compound, space group, case, method, result, observed
CrRh₂, I4/mmm, -, DFT-r2SCAN, lattice constant a 2.663 Å; lattice constant c 10.99 Å; density 10.98 g/cm³; mean distance to the nearest neighbour 2.550 Å; shortest distance between two atoms 2.550 Å, -
PtPd₂Au, C2/m, "In replacing Au (In_Au), substitution level 1/9", DFT-r2SCAN, lattice constant a 4.857 Å; lattice constant b 2.803 Å; lattice constant c 9.332 Å; mean distance from the doped site to its 12 nearest neighbours 2.815 Å; change in volume per atom 0.250 %, -
ordered Cd₀.₇₅Hg₀.₂₅Te, I4̄2m, "Bi replacing Te (Bi_Te), substitution level 1/16", DFT-r2SCAN, lattice constant a 6.526 Å; lattice constant c 13.30 Å; mean distance from the doped site to its 4 nearest neighbours 2.855 Å; change in volume per atom 0.287 %, -
paramontroseite VO₂, Pnma, -, DFT-r2SCAN, lattice constant a 9.285 Å; lattice constant b 2.835 Å; lattice constant c 4.808 Å, "a = 9.39, b = 2.93, c = 4.89 Å (diffraction, on the paper's own axes)"
ordered Ba₀.₂₅Ca₀.₇₅Se, Imma, -, DFT-HSE06, lattice constant a 6.175 Å; lattice constant b 6.183 Å; lattice constant c 24.39 Å; density 4.091 g/cm³; mean distance to the nearest neighbour 2.971 Å; mean distance from Ba to its 6 nearest neighbours 3.139 Å, -
HfTi5N6, P4/mmm, "S substituting for N (site 3 of 4), 1 in 24", DFT-r2SCAN, lattice constant a 3.061 Å; lattice constant c 13.00 Å; mean distance from the doped site to its 6 nearest neighbours 2.345 Å; change in volume per atom 2.334 %, -
Mg₄Zn₁₁FeSe₈Te₈, P3m1, -, DFT-r2SCAN, lattice constant a 8.409 Å; lattice constant c 13.99 Å, -
Ga2Al2As3Sb, Cm, -, DFT-r2SCAN, lattice constant a 7.090 Å; lattice constant b 4.094 Å; lattice constant c 26.88 Å, -